Calculated properties

We ran DD-r²SCANH on CaSr$_3$N$_2$F$_2$ in R$\bar{3}$m and found that its calculated band gap is 3.28 eV.

When WMoNaCs$_3$O$_8$ in P3m1 (+1% (0001) biaxial strain, out-of-plane dimension fixed) is calculated with HSE06, the calculated band gap is 6.21 eV.

We ran HSE06 on Zn$_2$Cd$_3$Te$_5$ in R3m and found that its calculated band gap is 1.60 eV. In the lab, Zn0.40Cd0.60Te (alloy, F-43m) shows a band gap of 1.84 eV (film, 4.5 K, exciton photoluminescence plus binding energy).

When ZnMgSSe in R3m ((10$\bar{1}$0) biaxial strain, ε = -1.6%) is calculated with optB86b-vdW+U, the calculated band gap is 2.09 eV.

We ran r²SCAN50 on AlGa$_3$P$_2$As$_2$ in P3m1 (uniaxial strain ε = +1.6% along [1$\bar{1}$00]) and found that its calculated band gap is 3.95 eV.

When Ga$_2$NAs in P$\bar{4}$m2 (under +3% shear between [110] and [001]) is calculated with HSE06, the calculated band gap is 0.56 eV.

When Ga$_2$Si$_4$O$_{11}$ in P$\bar{1}$ is calculated with sX-LDA, the calculated band gap is 5.27 eV.

When InScK$_2$O$_4$ in P2/m (constrained to the K$_2$TlInO$_4$ lattice) is calculated with DD-RSH-CAM+SOC, the calculated band gap is 5.45 eV.